We ran HSE06, as a correction to r²SCAN+rVV10 on the (001) surface of scheelite-type ScVO4 in I41/a and found that its ionisation energy by HSE06 is 8.78 eV and its electron affinity by HSE06 at the most stable face is 4.81 eV.
When a (010) slab of M-dysprosium orthotantalate (against: InP) is calculated with HSE06, as a correction to r²SCAN (remark: 4f levels left out), the ionisation energy by HSE06 is 8.63 eV and the electron affinity by HSE06 is 2.92 eV.
We ran HSE06, as a correction to r²SCAN+rVV10 on a (0001) slab of Ca1 I1 Li1 Te1 in P-3m1 (against: InP) and found that its ionisation energy by HSE06 is 6.46 eV and its electron affinity by HSE06 is 2.85 eV.
When a (0001) slab of O11 S2 Sb2 in R32 is calculated with HSE06, with the vacuum from r²SCAN+rVV10, the ionisation energy by HSE06 is 10.60 eV and the electron affinity by HSE06 at the most stable face is 6.44 eV.
When a (001) slab of Bi2 O8 Se2 in C2/c is calculated with HSE06, as a correction to r²SCAN+rVV10, the ionisation energy by HSE06 is 9.46 eV and the electron affinity by HSE06 at the most stable face is 5.39 eV.
When a (100) slab of B1 Cu1 F6 in P2_1/c is calculated with HSE06, as a correction to r²SCAN+rVV10, the ionisation energy by HSE06 is 12.37 eV and the electron affinity by HSE06 at the most stable face is 9.82 eV.
When a (0001) slab of As1 Li1 O6 Te1 in P312 is calculated with HSE06, with the vacuum from r²SCAN+rVV10, the ionisation energy by HSE06 is 8.75 eV and the electron affinity by HSE06 at the most stable face is 4.02 eV.
We ran HSE06, as a correction to r²SCAN+rVV10 on a (001) slab of Nb1 O6 Tc1 in P-42_1m (remark: the crystal distorts in a learned potential) and found that its ionisation energy by HSE06 is 8.59 eV and its electron affinity by HSE06 at the most stable face is 6.02 eV.
We ran HSE06, as a correction to r²SCAN+rVV10 on a (0001) slab of Bi1 O7 Sb1 Se1 in P-3 and found that its ionisation energy by HSE06 is 10.18 eV and its electron affinity by HSE06 at the most stable face is 6.30 eV.
We ran HSE06, as a correction to r²SCAN+rVV10 on the (100) surface of Lu2Y2C3 in I213 and found that its ionisation energy by HSE06 is 3.32 eV and its electron affinity by HSE06 is 2.17 eV.
Experiment gives WS2 (R3m) an ionisation energy of 5.74 eV (film, 1 layer). We ran HSE06, as a correction to r²SCAN+rVV10 on a (0001) slab of tungsten(IV) sulfide in R3m and found that its ionisation energy by HSE06 is 5.20 eV and its electron affinity by HSE06 at the most stable face is 3.88 eV.
When a (010) slab of F1 Ga7 H1 N7 O4 Zn4 in Pmn2_1 (atoms: as cut) is calculated with HSE06, as a correction to r²SCAN+rVV10, the ionisation energy by HSE06 is 9.87 eV and the electron affinity by HSE06 is 7.39 eV.
We ran HSE06, as a correction to r²SCAN+rVV10 on a (001) slab of tolbachite (copper dichloride) and found that its ionisation energy by HSE06 is 8.21 eV and its electron affinity by HSE06 at the most stable face is 5.35 eV.
We ran HSE06, as a correction to r²SCAN on a (010) slab of Cl9 Ga1 Tl2 in C222_1 and found that its ionisation energy by HSE06 is 9.22 eV and its electron affinity by HSE06 is 6.88 eV.
When a (010) slab of Al2 Ge1 O12 Sb2 Si1 in Cmm2 is calculated with HSE06, with the vacuum from r²SCAN+rVV10, the ionisation energy by HSE06 is 9.09 eV and the electron affinity by HSE06 is 4.82 eV.
When the (010) surface of NiMnF8 in P2/c is calculated with HSE06, as a correction to r²SCAN+rVV10, the ionisation energy by HSE06 is 11.77 eV and the electron affinity by HSE06 at the most stable face is 8.74 eV.
When a (1-11) slab of Ca2 Mg3 Ni1 O24 Pb2 Sr4 W4 in P-1 (against: InP) is calculated with HSE06, as a correction to r²SCAN (remark: about 1.6 eV more on a face of like energy), the ionisation energy by HSE06 is 5.47 eV and the electron affinity by HSE06 is 1.64 eV.
When a (110) slab of lutetium hafnate in Ama2 (against: InP) is calculated with HSE06, as a correction to r²SCAN, the ionisation energy by HSE06 is 7.46 eV and the electron affinity by HSE06 is 2.17 eV.
We ran HSE06, as a correction to r²SCAN on the (001) surface of Pr2Si2O7 in P-1 (against: SiC) (remark: 4f levels left out) and found that its ionisation energy by HSE06 is 7.74 eV and its electron affinity by HSE06 is 1.38 eV.
When a (11-24) slab of Fr1 Rb1 S1 in P6_3/mmc is calculated with HSE06, as a correction to r²SCAN+rVV10, the ionisation energy by HSE06 is 3.00 eV and the electron affinity by HSE06 at the most stable face is 0.01 eV.
When a (001) slab of Lu1 Na1 P2 S6 in C2 is calculated with HSE06, as a correction to r²SCAN+rVV10, the ionisation energy by HSE06 is 7.38 eV and the electron affinity by HSE06 is 3.76 eV.
We ran HSE06, as a correction to r²SCAN+rVV10 on the (001) surface of GeSi2O6 in C2 (against: CdTe) and found that its ionisation energy by HSE06 is 9.75 eV and its electron affinity by HSE06 is 2.94 eV.